Simulation summary

MoO3 in P4/nmm; CHGNet 0.3.0 (machine-learned potential); volume per atom: 15 Å3/atom [lab value: MoO3 (Pnma): volume = 12.69 Å³/atom (diffraction)]
KTlCl2 in P-3m1, No. 164, (10-10) facet, 3.7 Å film; DFT (LDA) (remark: doubtful: it includes the strain energy of another functional's geometry); γ_surf: 0.2 J/m^2